First-principles data

compound, symmetry, case, functional, result, experimental value
Pb3SnS2Se2, Pmm2, -, r2SCAN, formation enthalpy -0.6 eV per atom, -
WV2C, Cmcm, under uniaxial strain of +3% in the [100] direction, PBEsol, cell volume per atom 11 Å³/atom, -
BaSiCl6, Fm-3m, -, HSE06, formation enthalpy -1.6 eV per atom, -
C6H14Cl4CoN2, P21/c, -, HSE06+D3, cell volume per atom 11 Å³/atom, "volume 10.79 Å³/atom (120 K, diffraction)"